Computed values

Pt1 Rh1 Ti1 in No. 194 was studied in DFT (r2SCAN), where its bulk resistivity at room temperature equals 44.5 uOhm cm.

Within DFT (r2SCAN), Cd2GeSe4 in I-42m is found to have a calculated minimum direct band gap of 1.896 eV.

Within CHGNet 0.3.0 (machine-learned potential), Ga1 N3 Sc2 in No. 164 (-1% biaxial strain in the (0001) plane) is found to have a mean atomic volume of 10.8 Å³ per atom.

Within DFT-PBEsol, As2 Ti1 Zr1 in No. 166 is found to have a K0 of 128 GPa.

LaSO3Cl in P21/m was studied in DFT-PBEsol (remark: doubtful), where its hole effective mass (harmonic mean over directions) equals 6.275 m0.

Cd1 I1 Li1 Se1 in No. 160 was studied in r2SCAN-L, where its mean atomic volume equals 30.4 Å³ per atom.

wurtzite SiC (+1.5% biaxial strain in the (11-20) plane) was studied in hybrid DFT (HSE06), where its calculated energy gap equals 3.08 eV. As measured, unstrained SiC (2H, P63mc) has a band gap of 3.2 eV.

Al1 Ga1 N4 Sc2 in No. 82 (+2.4% biaxial strain in the (001) plane, other dimensions held) was studied in DFT (r2SCAN), where its mean nearest-neighbor separation equals 1.996 angstrom, its minimum distance from Ga to its nearest neighbors equals 2.012 angstrom and its longest Ga bond length in the first coordination shell equals 2.012 angstrom.

Ge2SSe in R-3m was studied in TASK (remark: doubtful: the gap is so narrow that the bands may be inverted), where its electron effective mass m* equals 0.11 m0.

Ba3 Cu2 O5 Sc2 Se2 in No. 139 (on the lattice of Ba3Sc2Cu2O5S2) was studied in hybrid DFT (HSE06), where its calculated minimum direct band gap equals 2.813 eV. As measured, unstrained Ba3 Cu2 O5 Sc2 Se2 (I4/mmm) has a band gap of 3.09 eV (powder, diffuse reflectance).

Within DFT (r2SCAN), Sc1 Sn1 Te1 in No. 129 (remark: without LO-TO splitting) is found to have a highest Γ-point phonon frequency of 186 cm⁻¹.

Be2 Cd1 Se2 Te4 Zn3 in No. 5 (+2% uniaxial strain along [100]) was studied in DFT (r2SCAN), where its calculated minimum direct band gap equals 1.779 eV.